DFT results

## Tl3CeF7 (space group Cm)
r2SCAN shifted to the HSE06 gap results
index of refraction at 17° to the a-axis for a wavelength of 589 nm: 1.86
refractive index for 589 nm light polarised parallel to the b-axis: 1.89
refractive index at 11° from [001] at a wavelength of 589 nm: 1.92

## PdPt5Sb2 (space group Pbam)
DFT (r2SCAN) results
C_abs/V of a small sphere in water (400–700 nm): 11 μm²/μm³
C_abs/V of a small sphere in water (700–1350 nm): 4.0 μm²/μm³

## ZrCuAl (space group #44)
DFT (r2SCAN) results
real part of the dielectric function at 633 nm: 1.1
imaginary part of the dielectric constant at a wavelength of 633 nm: 15

## ordered In0.5Ga0.5I (space group #166)
r2SCAN+rVV10 results
hull distance: 106 meV/atom
cohesive energy E_c: 2.51 eV/atom
ρ_calc: 4.87 g/cm^3
formation enthalpy with spin-orbit coupling: -0.349 eV/atom

## Rb2CaCdSb2 (space group #72)
r2SCAN+rVV10 results
modulus of the antimony nuclear quadrupole coupling e²Qq/h: 239 MHz
highest NQR transition frequency for Sb: 67.8 MHz

## Li2PaWO6 (space group P-1)
DFT (r2SCAN) results
C24: 21.6 GPa
C25: 8.2 GPa
C26: 2.5 GPa
C34: 9.6 GPa
C35: -5.9 GPa
C36: -0.8 GPa

## Ag2PdO2 (space group #12)
DFT (r2SCAN) results
first-neighbor distance r(Pd–O): 2.02 Å
first-neighbor distance r(Ag–O): 2.28 Å

## FePt5Sb (space group P4/mmm)
DFT (r2SCAN) results
shear modulus: 73.3 GPa
Young's modulus: 196 GPa
lateral contraction ratio ν: 0.34
ρ_calc: 16.4 g/cm^3
incompressibility K: 202 GPa
universal anisotropy index A^U: 0.46

## NaMnTeO6 (space group #163)
DFT (r2SCAN) results
Mn spin moment magnitude (with SOC): 1.98 Bohr magnetons
total spin magnetic moment with spin-orbit coupling: 2.00 μB per formula unit

## titanium metaphosphate (space group #9)
r2SCAN+U results
magnetic Curie temperature: 1.4 K
mean-field estimate of the ordering temperature: 2.7 K
θ_CW: 2.4 K
spin-wave bandwidth: 3.1 meV
spin-wave exchange stiffness D: 3.7 meV Å²
exchange stiffness A: 0.01 pJ/m

## caesium iodate (space group #160)
DFT (r2SCAN) results
r²SCAN energy gap without spin-orbit interaction: 3.51 eV
expt.: band gap 4.2 eV (powder)

## SrMgAg4Sn2 (space group #166)
DFT (r2SCAN) results
first-neighbor distance r(Mg–Ag): 2.67 Å
first-neighbor distance r(Ag–Sn): 2.78 Å
first-neighbor distance r(Sr–Ag): 3.35 Å